According to DFT-LDA, tetragonal V4Mo3Co (P4/mmm, No. 123) (remark: doubtful) has a cell volume per atom of 13.1 Å³/atom.

According to hybrid DFT (HSE06), tetragonal WCo3Si5 (I-4m2, No. 119) (+0.8% isotropic strain within the (001) plane) has a cell volume per atom of 13.1 Å³/atom.

According to HSE12, TiZr2C2 (Immm) has a cell volume per atom of 14.2 Å³/atom.

At the MACE-MPA-0 (machine-learned potential) level, Ta3Mo5 (R32) shows a cell volume per atom of 16.7 Å³/atom.

At the DFT (PBEsol) level, Ag3AsS4 (I-42m) shows a cell volume per atom of 21.9 Å³/atom. In experiments on Ag3AsS4 (Pmn21), the volume is 22.33 Å³/atom (diffraction).

At the rVV10 level, triclinic C28H12F4N4O2S2 (P-1, No. 2) (at 3 GPa) (remark: doubtful: the cell isn't fully relaxed) shows a cell volume per atom of 9.7 Å³/atom. As measured, C28H12F4N4O2S2 (P-1) at ambient pressure has a volume of 11.58 Å³/atom (298 K, diffraction).

At the rigid-ion Morse (force field) level, rhombohedral Mg4Zn3O7 (R3m, No. 160) (-1.5% isotropic strain within the (11-20) plane) shows a cell volume per atom of 9.1 Å³/atom.

At the r2SCAN+D3(BJ) level, monoclinic ordered W0.5Mo0.5S0.5Se1.5 (C2/m, No. 12) shows a cell volume per atom of 19.9 Å³/atom.

At the hybrid DFT (HSE06) level, monoclinic B2SbAs (Cm, No. 8) (Cm atomic arrangement with 44% mixed pairs) shows a cell volume per atom of 15.7 Å³/atom.

At the DFT (r2SCAN) level, cubic MnAl (Pm-3m, No. 221) (tetrahedral spin order) (remark: doubtful) shows a cell volume per atom of 13.9 Å³/atom.

At the DFT (r2SCAN) level, trigonal Cd3SSe2 (P3m1, No. 156) (uniaxial strain ε = +3.6% along [0001]) shows a cell volume per atom of 28.1 Å³/atom.

At the DFT (r2SCAN) level, monoclinic K3Ba6Bi2SbO3 (C2/m, No. 12) shows a cell volume per atom of 31.2 Å³/atom.

At the hybrid DFT (HSE06) level, tetragonal BaZrN2 (P4/nmm, No. 129) shows a cell volume per atom of 18.1 Å³/atom.

At the DFT (PBEsol) level, rhombohedral NaLaAg2Cl6 (R3, No. 146) (at 6 GPa) (remark: doubtful: it relaxed to a cell whose proportions differ from the given one's by over 8%) shows a cell volume per atom of 22.1 Å³/atom.

According to SOGGA11, tetragonal Co2B (I4/mcm, No. 140) (uniaxial strain ε = -0.5% along [110]) has a cell volume per atom of 9.0 Å³/atom. Experimentally, unstrained Co2B (I4/mcm) has a volume of 8.85 Å³/atom (diffraction).

At the DFT (r2SCAN) level, zinc-blende Si0.5Ge0.5 shows a cell volume per atom of 21.3 Å³/atom.

According to SevenNet-l3i5 (machine-learned potential), tetragonal Nb3MoCo2Cu2 (P4mm, No. 99) has a cell volume per atom of 14.3 Å³/atom.

According to HSE06+D3(BJ), monoclinic C16H6F4N2O2 (P2_1/c, No. 14) (at 2 GPa) has a cell volume per atom of 9.3 Å³/atom. Measurements on C16H6F4N2O2 (P21/c) at ambient pressure find a volume of 10.29 Å³/atom (100 K, diffraction).

At the MEAM (force field) level, monoclinic MnNi2Co3 (C2/m, No. 12) shows a cell volume per atom of 11.2 Å³/atom.

At the hybrid DFT (HSE06) level, tetragonal BeMgO2 (I-42d, No. 122) shows a cell volume per atom of 9.0 Å³/atom.

At the SevenNet-0 (machine-learned potential) level, monoclinic Na2ScTiSe4 (P2/m, No. 10) shows a cell volume per atom of 22.5 Å³/atom.

At the DFT (r2SCAN) level, rhombohedral Hg3BeTe4 (R3m, No. 160) shows a cell volume per atom of 32.3 Å³/atom.

At the rev-vdW-DF2 level, trigonal Zr2VS4Se2 (P3m1, No. 156) shows a cell volume per atom of 22.1 Å³/atom.

According to MACE-MPA-0 (machine-learned potential), cubic TiP (Fm-3m, No. 225) has a cell volume per atom of 15.0 Å³/atom.

According to r2SCAN+rVV10, trigonal Pb2Sc2S3Po2 (P-3m1, No. 164) has a cell volume per atom of 26.7 Å³/atom.

At the DFT (r2SCAN) level, tetragonal La2MnPt3As4 (P-4m2, No. 115) (spin-restricted) shows a cell volume per atom of 19.1 Å³/atom.

At the PET-OMAD-S (machine-learned potential) level, Pb3ZrTiSnO9 (Cm) (-1% biaxial strain in the (010) plane) shows a cell volume per atom of 13.4 Å³/atom.

According to DFT (r2SCAN), TaCo (Pm-3m) (remark: not the ground state) has a cell volume per atom of 14.5 Å³/atom.

According to DFT (PBEsol), orthorhombic Cd5Ir6Al (Immm, No. 71) has a cell volume per atom of 15.8 Å³/atom.

At the hybrid DFT (HSE06) level, MgCdPbHgSe4 (I-4) (at 1.5 GPa) shows a cell volume per atom of 30.0 Å³/atom.

According to optPBE-vdW, tetragonal MoCo4Al5 (P4/mmm, No. 123) (-2.4% isotropic strain within the (001) plane) has a cell volume per atom of 12.3 Å³/atom.

At the DFT (PBEsol) level, monoclinic Cd3S2Te (Cm, No. 8) (ordered, space group Imm2) (remark: doubtful: it relaxed to a cell whose proportions differ from the given one's by over 8%) shows a cell volume per atom of 27.7 Å³/atom.